Calculated properties

Formula, Space group, System, Theory, Remark, Result, experimental value
Li₂CN₂ (dilithium cyanamide), "I4/mmm, #139", "(001) biaxial strain, ε = +1%", DFT (PBEsol), -, unit-cell parameter a 3.694 angstrom; c 8.638 angstrom; density ρ 1.518 g/cc; average nearest-neighbor distance ⟨dNN⟩ 1.568 angstrom; d_min(N–first shell) 1.236 angstrom; longest N–neighbour distance in the first coordination sphere 1.236 angstrom, "unstrained Li2CN2 (tetragonal, I4/mmm): a = 3.69, c = 8.67 Å, density = 1.51 g/cm³"
Y₄SiO₈, "C2/m, #12", at 6 gigapascals, HSE06@PBE, -, calculated band-gap energy 5.31 eV, -
W₃Au, "Pm-3n, #223", -, DFT (PBEsol), -, formation energy from the elements 0.30 eV atom⁻¹, -
AgMg₅, "I4/mcm, #140", -, PET-MAD-S 1.6 (machine-learned potential), -, formation energy from the elements 0.00 eV atom⁻¹, -
InTe (indium(II) telluride), "Pm-3m, #221", -, HSE06 hybrid DFT, -, calculated band-gap energy 0.00 eV, "InTe (tetragonal TlSe-type, I4/mcm): band gap = 0.4 eV (77 K, scanning tunnelling spectroscopy)"
AgCu₈In₃, "R3m, #160", -, PET-OMat-S (machine-learned potential), without LO-TO splitting, highest phonon wavenumber at q = 0 (without LO–TO splitting) 293 cm^-1, -
L12 NbRu3, Pm-3m, +2.4% uniaxial strain along [110], vdW-DF, -, density of electronic states g(E) within roughly 0.2 eV on either side of the Fermi level 1.169 states/eV per atom; average Fermi velocity 4.605 10⁵ m/s, -
LuNbSe₄, "C2/c, #15", "(001) biaxial strain, ε = -0.5%", DFT (PBEsol), -, density of electronic states g(E) within roughly 0.4 eV on either side of the Fermi level 0.199 states/eV per atom; energy relative to the unstrained structure 0.401 meV per atom; mean in-plane stress (negative in compression) -0.481 GPa, -
Lu₈AsP₃Sb₄, "I4/mmm, #139", -, BEEF-vdW, -, density of electronic states g(E) within roughly 0.4 eV on either side of the Fermi level 0.123 states/eV per atom, -
Hf₂CoIn, "P4/mmm, #123", -, DFT-LDA, -, density of electronic states g(E) within roughly 0.2 eV on either side of the Fermi level 1.146 states/eV per atom; average Fermi velocity 2.518 10⁵ m/s; spin polarisation near the Fermi level -3.63 %; max. atomic spin moment ms 0.172 μ_B, -
C₆H₉NO₄S, "P2₁/c, #14", -, rVV10, -, volume per atom 9.6 Å³/atom, "volume = 9.61 Å³/atom (163 K, diffraction)"
CrS (chromous sulfide), "P6₃/mmc, #194", -, WC, -, density of electronic states g(E) within roughly 0.2 eV on either side of the Fermi level 0.645 states/eV per atom; average Fermi velocity 3.174 10⁵ m/s; max. atomic spin moment ms 2.356 μ_B, "CrS (C2/c): ordered moment = 3.4 μB (for Cr, 77 K)"
Pb₃Sn₂HgS₆, "C2/m, #12", -, PET-MAD-S 1.6 (machine-learned potential), -, Hill shear modulus 13.53 GPa; Young's modulus (Voigt–Reuss–Hill average) 35.05 GPa; Voigt-Reuss-Hill Poisson ratio ν_VRH 0.295; vL (polycrystal) 2.656 km/s; transverse sound velocity vt of the polycrystalline aggregate 1.432 km/s; Debye temperature ΘD from the average sound velocity 160.1 K, -
Ge₃Si₆C, "Imm2, #44", -, PET-OMAD-S (machine-learned potential), -, bulk modulus 94 GPa, -
Hf₃ZrS₂Se₆, "P3m1, #156", -, MACE-MPA-0+D3(BJ) (machine-learned potential), without LO-TO splitting, highest phonon wavenumber at q = 0 (without LO–TO splitting) 305 cm^-1, -
ScNi2Al5, Immm, -, MACE-MPA-0 (machine-learned potential), -, softest optical mode frequency at q = 0 (negative if unstable) 49.64 cm^-1, -
CsSbN₂, "Fd-3m, #227", -, r2SCAN0, -, calculated band-gap energy 2.38 eV, -
Ag, Fm-3m, +0.75% biaxial strain in the (111) plane, HSE06 hybrid DFT, "doubtful: the k-mesh, or the interpolation on it, may be too coarse", volume per atom 17.8 Å³/atom, "unstrained Ag (Fm-3m): volume = 17.05 Å³/atom (293 K, diffraction)"
UBi₂O₆, "P-3m1, #164", "(0001) biaxial strain, ε = +0.5%", PET-MAD-S 1.6+D3(BJ) (machine-learned potential), -, energy relative to the unstrained structure 0.588 meV per atom; mean in-plane stress (negative in compression) 1.356 GPa, -
Na₂ScSbS₄, "P2/m, #10", -, PET-OMat-S (machine-learned potential), -, softest optical mode frequency at q = 0 (negative if unstable) 76.66 cm^-1, -
Au₂InGaSe₂Te₂, "C2, #5", -, DFT-LDA, doubtful: the gap is so narrow that the bands may be crossed or inverted, "calculated direct gap Eg,dir 0.042 eV", -
Zn2CdHgSe4, I-42m, -, DFT (PBEsol), -, Debye temperature ΘD from the average sound velocity 206.4 K, -
BaSrGa6AlIn, Imm2, +2% biaxial strain in the (010) plane, PET-MAD-S 1.6 (machine-learned potential), -, volume per atom 23.5 Å³/atom, -
YIn₅AlN₇, "R3m, #160", -, HSE06 hybrid DFT, -, "calculated direct gap Eg,dir 1.718 eV", -
PdCo₆, "C2/m, #12", -, r2SCAN meta-GGA, -, density of electronic states g(E) within roughly 0.2 eV on either side of the Fermi level 0.859 states/eV per atom; spin polarisation near the Fermi level -70.11 %; max. atomic spin moment ms 1.988 μ_B, -
ZrTi3Si3Ge, Pm, -, r2SCAN meta-GGA, -, density of electronic states g(E) within roughly 0.2 eV on either side of the Fermi level 0.358 states/eV per atom, -
In₂PdHg₂Cl₈, "C2/m, #12", -, DD-r2SCANH, -, "calculated direct gap Eg,dir 3.061 eV", -
Mg₂CuAlTe₄, "I-42m, #121", -, vdW-DF, -, electron effective mass m* 0.15 m₀, -
RbCaSbBr6, P312, -, PET-MAD-S 1.6 (machine-learned potential), -, softest optical mode frequency at q = 0 (negative if unstable) 21.68 cm^-1, -
Ca₂Ti₂O₅, "P4/mmm, #123", -, DFT (PBEsol), -, density of electronic states g(E) within roughly 0.2 eV on either side of the Fermi level 0.362 states/eV per atom; Hill shear modulus 71.73 GPa; Young's modulus (Voigt–Reuss–Hill average) 186.0 GPa; C11 331.0 GPa; C12 167.7 GPa; C13 69.32 GPa, -
NbRu₅RhAl₅, "I-4m2, #119", -, DFT (PBEsol), -, bulk modulus 227 GPa, -
Co₆Sn₅Al, "Cmmm, #65", -, PBEsol+DMFT, -, largest persistent d-electron local moment in the paramagnet 0.389 μ_B; highest instantaneous on-site magnetic moment of the d electrons 1.362 μ_B; effective mass enhancement 1.694, -